Simulation summary

| Compound | Space group | Case | Functional | Result | experiment |
|---|---|---|---|---|---|
| IrSb3 | Im-3 | +1.6% uniaxial strain along [111] | MACE-MPA-0+D3(BJ) (machine-learned potential) | V/N 25.2 A^3/atom | unstrained IrSb3 (Im-3): volume 24.76 Å³/atom (diffraction) |
| BiLaTe$_{3}$ | Cmcm | - | DFT (PBE) | E$_{f}$ -0.76 eV atom⁻¹ | - |